First-principles data

[evGW0@PBEsol] CdIn2SiO6 [No. 148]: calculated minimum vertical band gap = 2.845 eV
[CAM-B3LYP] BeMg3Te4 [No. 8], uniaxial [010] strain of -1.5%: calculated minimum vertical band gap = 5.906 eV
[r²SCAN+rVV10] GeIBr2 [No. 12], 4 GPa: calculated minimum vertical band gap = 2.323 eV
[HSE06 hybrid DFT] GeSnO4 [No. 9]: calculated minimum vertical band gap = 4.533 eV
[CAM-B3LYP] Cs2Li4Br5Cl [No. 121], sheared by +1.2% between the [100] and [001] axes: calculated minimum vertical band gap = 8.864 eV
[evGW@r²SCAN] In2Al2P3Sb [R3m], +1% biaxial strain in the (11-20) plane: calculated minimum vertical band gap = 1.303 eV
[CAM-B3LYP+SOC] In2Ti2O7 [No. 12], (001) biaxial strain, ε = -2%: calculated minimum vertical band gap = 8.055 eV, strain energy Es = 8.081 meV per atom, half-trace of the in-plane stress tensor (compression negative) = -4.816 GPa
[HSE06 hybrid DFT] CsRb2InI6 [No. 146]: calculated minimum vertical band gap = 2.937 eV
[DFT (PBEsol)] CdMgS2 [P4/mmm] (remark: doubtful: the gap is so narrow that the bands may be crossed or inverted): calculated minimum vertical band gap = 1.425 eV
[r2SCAN meta-GGA] VOsSb [No. 216]: calculated minimum vertical band gap = 1.329 eV
[WC] ReAlSi [No. 129]: calculated minimum vertical band gap = 1.157 eV
[r²SCAN+SOC] SrCd3O4 [No. 221], in the Cd3HgO4 lattice: calculated minimum vertical band gap = 0.837 eV
[evGW0@r²SCAN] NaIrSe2 [No. 160]: calculated minimum vertical band gap = 1.446 eV
[HSE06 hybrid DFT] Ge6STe5 [No. 12]: calculated minimum vertical band gap = 0.414 eV
[HSE06 hybrid DFT] MgHgTe2 [P3m1], at 1 GPa: calculated minimum vertical band gap = 1.070 eV
[TASK] CsKHgO2 [No. 107]: calculated minimum vertical band gap = 3.625 eV
[HSE06 hybrid DFT] PtTeCl2 [No. 11]: calculated minimum vertical band gap = 2.328 eV
[r²SCAN+D4] Li5NBr2 [No. 71]: calculated minimum vertical band gap = 2.947 eV
[HSE12s] La2PbTiO6 [No. 148]: calculated minimum vertical band gap = 3.344 eV
[DFT-LDA] Mg2Sc2S2Se3 [No. 164], in the Mg2Ga2S2Se3 lattice: calculated minimum vertical band gap = 1.564 eV
[PBEsol+D3(BJ)] AsPO2F6 [No. 2]: calculated minimum vertical band gap = 4.973 eV
[r2SCAN meta-GGA] Li2YO6I [R-3]: calculated minimum vertical band gap = 3.877 eV
[LC-ωPBE] palmierite-type Sr3V2O8, (10-10) biaxial strain, ε = +3%: calculated minimum vertical band gap = 11.01 eV [experimental value: unstrained Sr3V2O8 (R-3m): band gap = 3.45 eV (powder, 295 K, UV-visible diffuse reflectance)]
[evGW0@r²SCAN] VAsO5 [No. 129], in the VPO5 lattice: calculated minimum vertical band gap = 5.010 eV